Simulation summary

With DFT (PBEsol), we obtain for a sheet of Nb2TaMoS4Se4 a calculated VBM–CBM gap of 0.00 eV. Experimentally, GaP (P63mc) has a band gap of 2.19 eV (nanostructure, film, 10 K, photoluminescence excitation). Calculations on the (10-10) surface of wurtzite GaP [P63mc] (13.3 Å film) with DFT (PBEsol) yield a calculated VBM–CBM gap of 1.24 eV.